Calculated properties

formula, space group, case, measured, method, remark, highest zone-center phonon frequency [cm-1]
IrCo2PdSi4, Pmmm, -, -, PET-OMat-S (machine-learned potential), without LO-TO splitting, 354
Cs4Na2SbP, P-6m2, -, -, N12, without LO-TO splitting, 159
Cu2Ti3O8, C2/m, -, -, SevenNet-l3i5 (machine-learned potential), without LO-TO splitting, 683
TiWAl6, C2/m, -, -, PET-OMat-S (machine-learned potential), without LO-TO splitting, 367
BaPbTi2O6, Pmm2, -, -, HSE06, without LO-TO splitting, 807
SiSb4Se7, P-3m1, -, -, rVV10, without LO-TO splitting, 235
gray As, R-3m, -, "highest zone-centre phonon 256 cm⁻¹ (at room temperature, by Raman spectroscopy, on a single crystal)", PBEsol+D3(BJ), without LO-TO splitting, 229
PbCuF4, C2/m, -, -, PBEsol, without LO-TO splitting, 465
Ni2Cu2InSb, P-6m2, -, -, PBEsol, without LO-TO splitting, 225
YTaN2O, P3_221, -, -, r2SCAN, without LO-TO splitting, 931
Cs2NaNbOCl5, I4mm, -, -, SevenNet-0 (machine-learned potential), without LO-TO splitting, 889
strontium iron niobate, C2/m, -, -, SevenNet-0 (machine-learned potential), not the ground state; without LO-TO splitting, 743
In5SbAlP7, R3m, -, -, PET-MAD-S 1.6 (machine-learned potential), without LO-TO splitting, 412
Sn3Ge2SiN8, R3m, -, -, PET-OMat-S (machine-learned potential), without LO-TO splitting, 742
C10H6Tl2F4N4, C2/m, at 1 GPa, -, rVV10, without LO-TO splitting, 3214
W3TiC2Ge2, P3m1, -, -, HSE06, without LO-TO splitting, 677
SnF4, C2/c, at 4 GPa, -, vdW-DF, without LO-TO splitting, 496
CaZrN2, R-3m, on the lattice of SrZrN2, -, BEEF-vdW, without LO-TO splitting, 533
Ni4Cu3, I4/mmm, -, -, PBEsol, without LO-TO splitting, 291
Si2Te5, C2/m, -, -, PET-MAD-S 1.6 (machine-learned potential), without LO-TO splitting, 341
CsRbHg2SbP, P-3m1, -, -, PET-OMat-S (machine-learned potential), without LO-TO splitting, 149
Y3C2, R-3m, -, -, HSE06, without LO-TO splitting, 555
As2OS2, C2/m, -, -, MACE-MPA-0+D3(BJ) (machine-learned potential), without LO-TO splitting, 586
YScSb, P4/nmm, -, -, PET-MAD-S 1.6 (machine-learned potential), without LO-TO splitting, 258
HfFeH, Pmma, -, -, rVV10, without LO-TO splitting, 1415
rutile titanium dioxide, -, -, "highest zone-centre phonon 826 cm⁻¹ (rutile, single crystal, B2g mode)", PBEsol, without LO-TO splitting, 794
TiMoNbO6, P-31c, -, -, MACE-MPA-0 (machine-learned potential), not the ground state; without LO-TO splitting, 690
Ir8Ge, I4/mmm, -, -, SevenNet-l3i5 (machine-learned potential), without LO-TO splitting, 191
LiMg2AlSe4, I-4, -, -, PBEsol, without LO-TO splitting, 380
Zr2CuAl, P4/mmm, -, -, SevenNet-l3i5 (machine-learned potential), without LO-TO splitting, 300
Hf4Ta4MnFe7, P-43m, -, -, PBEsol, without LO-TO splitting, 259
Nb8Co4SnSb3, Cm, -, -, PET-OMat-S (machine-learned potential), without LO-TO splitting, 252